Computed values

Ni6Pd2FeMn3 [Pmm2, No. 25] | HSE06 | calculated bandgap: 0.0 eV
PtS [P42/mmc], -1.5% biaxial strain in the (001) plane | WC | strain energy per atom: 4.240 meV atom⁻¹ | ⟨σ∥⟩ (tension positive): -2.386 GPa
xenon tetrafluoride (XeF4) [I4/m, No. 87] | PET-OMAD-S+D3(BJ) (machine-learned potential) (remark: without LO-TO splitting) | highest-frequency Γ mode without LO–TO splitting: 520 cm⁻¹
half-Heusler CuMgSb | PBEsol | atomic volume: 20 Å³/atom [experimental value: volume 19.55 Å³/atom (diffraction)]
PdS2Br6 [P-1, No. 2], at 8 GPa | rev-vdW-DF2 (remark: doubtful) | direction-averaged hole mass mh (harmonic mean): 0.610 m₀
GaYBr6 [Fm-3m, No. 225] | LAK | electron effective mass m*: 0.30 m₀
Al3In3Sb2As4 [P3m1, No. 156] | GW (G0W0@HSE06) | threshold energy for strong absorption (10 per micrometer): 2.623 eV | 589 nm reflectivity: 30.98 % | index of refraction n for 589 nm light: 3.493 | optical constant k at λ = 589 nm: 0.235 | index of refraction n for 193 nm light: 1.450 | optical constant k at λ = 193 nm: 2.686
RhSrBa2Se6 [Fm-3m, No. 225] | BLYP (remark: doubtful: it includes the strain energy of another functional's geometry) | formation energy per atom: -1.2 eV/atom
AgCo3Ir [R3m, No. 160] | PBEsol | ρ: 12.56 g/cm^3 | mean NN distance: 2.499 Å | unit-cell edge length a: 2.626 Å | cell parameter along the c axis: 31.69 Å | mean Ag-site bond distance (CN = 12): 2.677 Å
Ti3Cu2In3 [P-62m], -0.8% biaxial strain in the (0001) plane | TM | calculated bandgap: 0.0 eV
Al3CrCd2O8 [R-3m, No. 166], +2.25% shear strain between [11-20] and [0001] | PBEsol+DMFT | maximum long-time d-shell magnetic moment in the paramagnetic phase: 2.969 μ_B | largest instantaneous d-shell magnetic moment: 3.099 μ_B
Al2PtFe [P4/mmm, No. 123] | HSE06 (remark: without LO-TO splitting) | highest-frequency Γ mode without LO–TO splitting: 475 cm⁻¹